DFT results

DFT-HSE06 run on Cu₂ZrSSeTe in P1̄, no. 2, Po_{Te}, 1 in 4 finished: theoretical largest spacing between adjacent energy levels near the Fermi level = 0.742 eV, theoretical energy gap between occupied and unoccupied states = 0.742 eV
SCAN0 run on Cu2HfSe3 in P21/m, neutral Se vacancy (next to 3 Cu and 1 Hf), 24-atom cell finished: theoretical largest spacing between adjacent energy levels near the Fermi level = 2.025 eV, theoretical energy gap between occupied and unoccupied states = 2.025 eV
DFT-HSE06 run on Ge₁₁Si in C2, no. 5, Sn_{Si}, 1 in 4 finished: theoretical largest spacing between adjacent energy levels near the Fermi level = 0.715 eV, theoretical energy gap between occupied and unoccupied states = 0.715 eV
DFT-HSE06 run on ZrGeO₄ in C2/c, no. 15, Ir_{Ge}, 1 in 4 finished: theoretical largest spacing between adjacent energy levels near the Fermi level = 1.874 eV, theoretical energy gap between occupied and unoccupied states = 1.874 eV, total spin magnetic moment of the cell = 1 μ_B, max. atomic spin moment ms = 0.707 μ_B
DFT-HSE06 run on LiNbO3-type ZnSnO₃ in R3c, no. 161, Nb_{Sn}, 7.14% Nb finished: theoretical largest spacing between adjacent energy levels near the Fermi level = 3.170 eV, theoretical energy gap between occupied and unoccupied states = 0.000 eV [observed: undoped ZnSnO3 (R3c): band gap = 3.4 eV]
DFT-HSE06 run on InGa₇P₂As₆ in Cmm2, no. 35, V_{As}⁰ (site 2 of 3), 32-atom cell (remark: doubtful: a missing or small moment may come from starting with too little spin, or none) finished: theoretical largest spacing between adjacent energy levels near the Fermi level = 0.365 eV, theoretical energy gap between occupied and unoccupied states = 0.000 eV, total spin magnetic moment of the cell = 0.000 μ_B, max. atomic spin moment ms = 0.000 μ_B
DFT (LDA) run on wurtz-stannite Cu₂HgSiS₄ finished: theoretical largest spacing between adjacent energy levels near the Fermi level = 0.453 eV, theoretical energy gap between occupied and unoccupied states = 0.453 eV
DFT-r2SCAN run on Mg3N2 in Ia-3, Ga substituting for Mg, 1 in 24 finished: theoretical largest spacing between adjacent energy levels near the Fermi level = 1.969 eV, theoretical energy gap between occupied and unoccupied states = 0.000 eV [observed: undoped Mg3N2 (Ia-3): band gap = 2.8 eV]